DFT results

Crystal; Symmetry; System; observed; Theory; Remark; Result
MnFeCo6; P4/mmm; -; -; LDA; -; "density of states within about 0.2 eV of the Fermi energy 1.471 states/eV per atom; DOS spin polarization near EF 32.23 %; largest local spin magnetic moment μ_spin 2.002 μ_B"
chalcopyrite CuGaS2; -; Cc input geometry; -; revPBE+D3(BJ); -; formation energy from the elements -0.7 eV/atom
MnTiO3; R3c; -; MnTiO3 (R-3): volume 10.89 Å³/atom (diffraction); PET-OMat-S (machine-learned potential); -; volume per atom 11 A^3/atom
In; Pm-3m, #221; -; -; SCAN; doubtful; ⟨vF⟩ 14.33 10⁵ m/s
SrCaCu2O4; I4/mmm, #139; -; -; CHGNet 0.3.0 (machine-learned potential); -; volume per atom 13 A^3/atom
Hf2PbSiO8; I-4m2; -; -; mBJ; -; harmonic average of the effective mass of holes over crystal directions 1.614 m_e
Ca2ZrHfO6; R3m; -; -; MACE-MPA-0 (machine-learned potential); -; volume per atom 14 A^3/atom
Rh3Si2; P-3m1, #164; -; -; MACE-MPA-0 (machine-learned potential); -; minimum optical phonon frequency ω_min at the Γ point (imaginary modes negative) 171.7 cm^-1
CdZn3S2Te2; Cmm2; +1.5% uniaxial strain along [001]; -; PBEsol; -; volume per atom 25 A^3/atom
Pb2ZrTiO6; Pmm2; -; -; PBEsol0; -; computed minimum vertical band gap 4.389 eV
Sn2NbTiO6; I4mm, #107; -; -; SevenNet-0 (machine-learned potential); "doubtful: it relaxed to a cell whose proportions differ from the given one's by over 8%; without LO-TO splitting"; highest phonon wavenumber at q = 0 (without LO–TO splitting) 848 cm^-1
AgCu2Sn; Amm2; +1.5% biaxial strain in the (100) plane; -; optB88-vdW; -; "density of states within about 0.2 eV of the Fermi energy 0.276 states/eV per atom; strain energy per atom 2.490 meV atom⁻¹; mean biaxial stress (tension positive) 1.577 GPa"
ZrTe2; -; two-dimensional (2D) nanosheet, +1.5% equibiaxial in-plane strain; -; PBE; -; "density of states within about 0.2 eV of the Fermi energy 0.247 states/eV per atom; mean normal membrane stress (tension positive) 0.708 N/m"
TiSi7C8; P3m1, #156; -; -; GLLB-SC; -; average electron effective mass 1.33 m_e
cubic perovskite LaAlO3; -; -; -; PBE; -; "Hill-averaged Poisson ratio 0.226; polycrystalline P-wave velocity 7.545 km s⁻¹; polycrystalline transverse sound velocity 4.489 km s⁻¹; elastic Debye temperature θD 664.0 K"
Ba2ZrTiO6; P4/mmm, #123; -; Ba2ZrTiO6 (alloy, Pm-3m): band gap 3.3 eV (diffuse reflectance); HSEsol; -; computed electronic band gap 3.1 eV
CuIn2; P-3m1, #164; -; -; PBEsol; -; minimum optical phonon frequency ω_min at the Γ point (imaginary modes negative) 60.32 cm^-1
SnZnO2; P4mm, #99; -; -; LDA; doubtful; average electron effective mass 0.33 m_e
Ca2Co3As4; I4/mmm, #139; -; -; PBE; -; largest local spin magnetic moment μ_spin 0.210 μ_B
Ga; Cmce; at 4 GPa; Ga (Cmce) at ambient pressure: volume 19.47 Å³/atom (diffraction); PET-OMat-S (machine-learned potential); -; volume per atom 19 A^3/atom
NaBr; P6_3/mmc, #194; initial structure: P-62m; NaBr (rock-salt, Fm-3m): band gap 7.5 eV (approximate); AM05; -; computed electronic band gap 3.6 eV
TiGeO4; Pmn2_1, #31; -; -; PBE+U; -; average electron effective mass 0.50 m_e
SnSi7C8; R3m, #160; +2.25% [11-20]/[1-100] shear strain; -; PBEsol; -; computed electronic band gap 0.0 eV
NbMoN2; P6_3/mmc, #194; (0001) in-plane biaxial strain of +3%; -; PBE; -; strain perpendicular to the (0001) plane -1.488 %